Calculated properties

Formula  Symmetry  Case  Functional  Remark  Result  experiment
Ni12Ga7GeAs4  #6  -  r²SCAN  -  shear modulus 61 GPa; Young's modulus 159 GPa  -
lanthanum iron phosphide LaFe5P3  #63  (150) facet  r²SCAN  -  work function 4.06 eV  -
GaVO3  C2/c  -  r2SCAN+U  -  net moment 0.00 μB per atom  -
Mn5TeCl9  P21212  -  r²SCAN  -  shear modulus 20 GPa; Young's modulus 52 GPa  -
CaPtOF2  #25  -  r²SCAN  the magnetic order is undecided  net moment 0.02 μB per atom  -
lanthanum bismuth sulfide La2BiS5  #55  -  r2SCAN+rVV10  -  energy of formation -1.71 eV per atom  -
zinc manganese sulfide ZnMn2S3  #36  (310) facet  r²SCAN  -  surface energy 0.55 J/m²  -
cobalt aluminum boride CoAlB  #12  -  r²SCAN  -  energy of formation -0.26 eV per atom  -
orthorhombic Gd2TiO5  -  -  r²SCAN  the magnetic order is undecided  largest atomic moment 6.87 μB; magnetisation 0.00 T; lead of parallel spins over the best other order -3 meV per magnetic atom  -
barium nickel carbide BaNiC  #95  -  r²SCAN  -  energy of formation -0.13 eV per atom  -
manganese hafnium oxide MnHf2O5  #63  -  PET-OMat, harmonic, on a structure that the potential relaxed and DFT didn't  -  lowest optical phonon at Γ (negative if imaginary) by a learned potential 63 cm⁻¹; highest phonon at Γ without the LO shift by a learned potential 704 cm⁻¹; lowest phonon among the waves that double the cell (negative if imaginary) by a learned potential 41 cm⁻¹; most imaginary phonon (negative, or 0 if there is none) by a learned potential 0 cm⁻¹; top of the phonon spectrum by a learned potential 751 cm⁻¹; mean phonon frequency by a learned potential 328 cm⁻¹  -
tin vanadium fluoride SnVF4  #7  -  r2SCAN+U+rVV10  the magnetic order is undecided  largest atomic moment 1.82 μB; magnetisation 0.28 T; size of the spin polarisation at Fermi level 45 %; lead of parallel spins over the best other order 0.0 meV per magnetic atom  -
lutetium copper oxide Lu2Cu2O5  #33  -  r2SCAN+U  -  volume 12.5 Å³ per atom  volume 12.50 Å³/atom (diffraction)
iron tantalum oxide FeTaO4  #26  -  HSE  -  computed band gap 3.54 eV  -
Ti-Co-Pd compound Ti2CoPd5  #63  -  GGA-PBEsol  -  density 10.21 g/cm³; energy above competing phases 48 meV/atom; states at Fermi level 0.43 per eV per atom  -
Ge3MoSe6  P1  -  r2SCAN+rVV10  -  density 5.19 g/cm³; energy above competing phases 22 meV/atom; cohesive energy 3.83 eV/atom  -
SrRu2Te5  C2/c  -  r²SCAN  -  energy of formation -0.68 eV per atom  -
Zr10CoPd10Pb9Bi  Pmm2  -  r²SCAN  the magnetic order is undecided  largest atomic moment 1.78 μB; magnetisation 0.03 T; size of the spin polarisation at Fermi level 13 %; lead of parallel spins over the best other order -1 meV per magnetic atom  -
Al2IrO6  P-31m  -  r2SCAN+rVV10  the magnetic order is undecided  largest atomic moment 1.06 μB; magnetisation 0.00 T  -
manganese tin telluride Mn4SnTe2  #139  (211) facet  r2SCAN+rVV10  -  surface energy 0.99 J/m²  -
cesium silver iodide Cs3AgI2  #164  -  derived from r2SCAN and from the RPA on the volume (on r2SCAN's orbitals)  -  shrinkage by the RPA 4.8 %  -
silver nickel niobium oxide Ag3NiNbO5  #2  -  r2SCAN+U  the magnetic order is undecided  largest atomic moment 1.68 μB; magnetisation 0.00 T  -
lanthanum manganese hafnium oxide LaMnHfO5  #55  -  r2SCAN+U  -  density 7.09 g/cm³; energy above competing phases 64 meV/atom  -
nickel titanium oxide Ni3TiO5  #147  -  r2SCAN+U  -  largest atomic moment 1.65 μB; magnetisation 0.00 T; lead of parallel spins over the best other order -78 meV per magnetic atom  -